- MgO (Fm-3m): DFT (LDA) bulk modulus 172 GPa; vs experiment: bulk modulus 160.3 GPa (isothermal)
- B2 PdCu (Pm-3m), uniaxially strained by +2% along [110]: DFT-PBEsol volume 13.1 Å³/atom; vs experiment: unstrained PdCu (Pm-3m): volume 13.34 Å³/atom (diffraction)
- B2 VRu (Pm-3m): PET-OMat-S (machine-learned potential) volume 13.6 Å³/atom; vs experiment: volume 13.50 Å³/atom (diffraction)
- B2AsN (P-4m2): DFT (r2SCAN) density 4.795 g/cm³, mean distance to the nearest neighbour 1.783 Å, lattice constant a 2.991 Å, lattice constant c 4.279 Å, mean distance from the N site to its 4 nearest neighbours 1.719 Å
- NaSbF₆ (Fm-3m), uniaxially strained by -1.5% along [111]: DFT-PBEsol mean electron effective mass 0.87 m_e
- CrB-type NiB, (001) biaxial strain, ε∥ = +3%, ε⊥ = 0: DFT-PBEsol (remark: without LO-TO splitting) highest zone-center phonon frequency 757 cm-1
- RbAg3Br4 (Pm-3m): DFT-PBE (remark: doubtful: the cell and its end members may not have kept one structure) energy of mixing from RbBr and AgBr in the Fm-3m structure 126.1 meV/atom
- hexagonal LiO (P6₃/mmc), +3% biaxial strain parallel to (11-20): AM05 energy relative to the unstrained cell 6.443 meV/atom, mean in-plane stress, positive in tension 4.050 GPa
- wurtzite CdSe: vdW-DF-C09 formation energy -0.53 eV/atom; vs experiment: formation enthalpy -136 kJ/mol (α (hexagonal), 298 K)
- Ru₂Ir (P-3m1): DFT-PBE volume 14.1 Å³/atom
- MoSi2-type Ti2Pd (I4/mmm): DFT (r2SCAN) density of states within about 0.2 eV of the Fermi level 0.581 states/eV per atom, mean Fermi velocity 4.448 10⁵ m/s, Drude plasma energy (mean over directions) 4.568 eV, Drude plasma energy (in the basal plane) 4.848 eV, Drude plasma energy (along c) 3.948 eV, resistivity times mean free path, ρλ (mean over directions) 11.34 10⁻¹⁶ Ω m²
- Janus SnSSe, (0001) biaxial strain, ε∥ = +3%, ε⊥ = 0: GW (G0W0 from PBE) calculated smallest direct gap 1.205 eV
- Ti₂CSn (P6₃/mmc), lattice fixed to that of Ti₂CGe: DFT-PBE density of states within about 0.2 eV of the Fermi level 0.395 states/eV per atom
- ordered Ga₀.₂₅Al₀.₇₅N (P-4m2), +3% [001] uniaxial strain, lateral dimensions fixed: DFT-PBEsol mean distance to the nearest neighbour 1.920 Å, shortest distance from Al to its first shell of neighbours 1.911 Å, longest distance from Al to its first shell of neighbours 1.919 Å
- wurtzite ZnO (P63mc): DFT-PBEsol lattice constant a 3.238 Å, lattice constant c 5.226 Å, density 5.698 g/cm³, mean distance to the nearest neighbour 1.973 Å, shortest distance from O to its first shell of neighbours 1.973 Å, longest distance from O to its first shell of neighbours 1.980 Å; vs experiment: a = 3.25, c = 5.21 Å, density 5.66 g/cm³ (zincite, 293 K)
- LiAu2Al (Fm-3m): DFT (LDA) volume 14.6 Å³/atom